1. TiO2 (space group P3121), -1% uniaxial strain along [0001]: PET-MAD-S 1.6+D3(BJ) (machine-learned potential) volume per atom 19.6 Å³/atom; vs experiment: unstrained TiO2 (P42/mnm): volume = 10.40 Å³/atom (diffraction)
2. NiCo2Si6 (space group P-3m1): SevenNet-l3i5 (machine-learned potential) volume per atom 12.9 Å³/atom
3. BiSbS<sub>3</sub> (space group C2/m): PET-OMAD-S+D3(BJ) (machine-learned potential) volume per atom 22.2 Å³/atom
4. LaBiAl<sub>2</sub>O<sub>6</sub> (space group P-3m1): revTPSS volume per atom 13.3 Å³/atom
5. BN (boron nitride) (space group P-6m2), +1.5% biaxial strain in the (0001) plane: vdW-DF volume per atom 9.8 Å³/atom; vs experiment: unstrained BN (F-43m): volume = 5.91 Å³/atom (diffraction)
6. SnSiO<sub>4</sub> (space group Pmma): rigid-ion Morse (force field) volume per atom 22.4 Å³/atom
7. TaNbP2 (space group Imm2), +0.5% uniaxial strain along [010]: PBEsol volume per atom 15.5 Å³/atom
8. SnGeN<sub>2</sub> (space group Ima2), -0.75% biaxial strain in the (001) plane: r²SCAN volume per atom 13.8 Å³/atom
9. PtAu (space group Fd-3m): PET-OMAD-S (machine-learned potential) volume per atom 15.9 Å³/atom
10. CaGe2 (space group P63mc), +3% biaxial strain in the (0001) plane: PET-MAD-S 1.6 (machine-learned potential) volume per atom 24.5 Å³/atom
11. zinc-blende ScN (space group F-43m): PET-MAD-S 1.6+D3(BJ) (machine-learned potential) volume per atom 14.3 Å³/atom; vs experiment: ScN (Fm-3m): volume = 11.39 Å³/atom (diffraction)
12. Ta<sub>2</sub>NbVO<sub>10</sub> (space group Pm), at 3 GPa: r²SCAN volume per atom 13.2 Å³/atom
13. Ga<sub>3</sub>Sb<sub>3</sub>N<sub>4</sub>As<sub>2</sub> (space group Cm): PET-OMat-S (machine-learned potential) volume per atom 18.6 Å³/atom
14. WRuSi (space group P-62m): PET-OMat-S (machine-learned potential) volume per atom 14.2 Å³/atom
15. CaZnW<sub>2</sub>O<sub>8</sub> (space group P2): PBEsol volume per atom 11.9 Å³/atom
16. OsRhAl2 (space group Fm-3m): PET-OMat-S (machine-learned potential) volume per atom 13.6 Å³/atom
17. CsCl-type MgAg: PBEsol volume per atom 17.7 Å³/atom; vs experiment: volume = 17.64 Å³/atom (diffraction)
18. In<sub>2</sub>Al<sub>2</sub>P<sub>3</sub>Sb (space group Amm2), Ima2 order: PBEsol volume per atom 24.8 Å³/atom
19. GeBi<sub>2</sub>Sb<sub>2</sub>Te<sub>7</sub> (space group P-3m1), -2.4% biaxial strain in the (0001) plane: LDA volume per atom 29.9 Å³/atom
20. In<sub>2</sub>GaAl<sub>2</sub>P<sub>5</sub> (space group R3m): r²SCAN volume per atom 22.5 Å³/atom
21. W<sub>2</sub>Mo<sub>2</sub>S<sub>5</sub>Se<sub>3</sub> (space group P3m1), +3% biaxial strain in the (0001) plane: GFN1-xTB (tight binding) volume per atom 18.9 Å³/atom
22. GeSn<sub>7</sub> (space group P-43m), +1.6% uniaxial strain along [110]: SCAN volume per atom 33.8 Å³/atom
23. CaH2GeO4 (space group I-42d), at 3 GPa: r²SCAN volume per atom 9.9 Å³/atom
24. Zn<sub>3</sub>S<sub>2</sub>Se (space group P3m1), P3m1 order with 17% unlike pairs: WC volume per atom 20.7 Å³/atom